First-principles data

compound  symmetry  case  functional  remark  result  lab value
Nb₂Ta  #63  -  DFT-PBEsol  -  volume 17.6 Å³ per atom  -
AlGaCuHf  #47  -  DFT-PBEsol  without LO-TO splitting  top optical phonon 329 cm⁻¹  -
PtOsCaSi₂  #119  -  MS1  -  energy of formation -0.67 eV per atom  -
Pb2HfTiO6  R3  on the lattice of Pb2HfZrO6  DFT-PBEsol  -  lowest optical phonon at the zone centre (negative if imaginary) 79.51 cm⁻¹; mean electronic relative permittivity 5.634; long-wavelength refractive index (mean over directions) 2.374  -
Th3P4-type Ti₃N₄  #220  -  PET-OMat-S (machine-learned potential)  -  longitudinal speed of sound in a polycrystal 7.052 km/s; transverse speed of sound in a polycrystal 4.004 km/s; elastic Debye temperature 633.9 K  -
In₂RbClBr₂  #139  -  evGW@r²SCAN  -  calculated smallest direct gap 3.264 eV  -
P₂Se₃  #164  -  r²SCAN+D4  -  energy of formation 0.10 eV per atom  -
HfO₂  #29  -3% uniaxial deformation along [001]  DFT-r2SCAN  -  volume 10.8 Å³ per atom  unstrained HfO2 (P21/c): volume 11.53 Å³/atom (diffraction)
CdZn3SnO6  R3m  -  SevenNet-0+D3(BJ) (machine-learned potential)  -  lowest optical phonon at the zone centre (negative if imaginary) 42.19 cm⁻¹  -
Al₂Ga₂SrBa  #99  -  DFT-PBEsol  -  calculated band gap 0.00 eV  -
changchengite (BiIrS)  -  -  PET-OMAD-S (machine-learned potential)  -  bulk modulus 139 GPa  -
Ga₂AuPt₃Mg₄  #5  under biaxial strain of +1% in the (001) plane  DFT-HSE06  -  volume 18.0 Å³ per atom  -
TaSTe  #216  -  DFT-HSE06  -  volume 24.5 Å³ per atom  -
AlLaF₆  #225  -  HSE06+BSE  doubtful  binding energy of the lowest direct exciton 2.869 eV; energy of the lowest bright exciton 6.570 eV; refractive index at 589 nm with excitons 1.416  -
HgSnSrO₂Cl₂  #8  -  mBEEF  -  energy of formation -1.71 eV per atom  -
ordered Cd₀.₅Zn₀.₅Te  #156  -  GLLB-SC  -  calculated band gap 1.32 eV  -
BaTeI  #71  -  DFT-PBEsol  without LO-TO splitting  top optical phonon 175 cm⁻¹  -
3R-WS₂  -  -2.4% uniaxial deformation along [11̄00]  optB86b-vdW  without LO-TO splitting  top optical phonon 433 cm⁻¹  unstrained WS2 (P63/mmc): highest zone-centre phonon 438.3 cm⁻¹ (powder, 300 K, infrared reflectance)
Mo₅Sc  #12  -  PBEsol+DMFT  -  calculated band gap 0.00 eV  -
thortveitite-type In2Ge2O7  C2/m  +1% biaxial strain in the (001) plane  r²SCAN0  -  calculated smallest direct gap 4.917 eV  unstrained In2Ge2O7 (C2/m): band gap 4.43 eV
SnGe5C2  R3m  -0.75% biaxial strain in the (0001) plane  DFT-r2SCAN  without LO-TO splitting  top optical phonon 862 cm⁻¹  -
RhLiNa₂H₆  #164  under biaxial strain of -0.8% in the (0001) plane  AM05  without LO-TO splitting  top optical phonon 1901 cm⁻¹  -
cubic TiS2  Fd-3m  -  HSEsol  -  calculated band gap 0.00 eV  TiS2 (CdI2 type, P-3m1): band gap 0.3 eV (single crystal)
SrCd3O4  Pm-3m  -  DFT-r2SCAN  -  energy of formation -1.64 eV per atom  -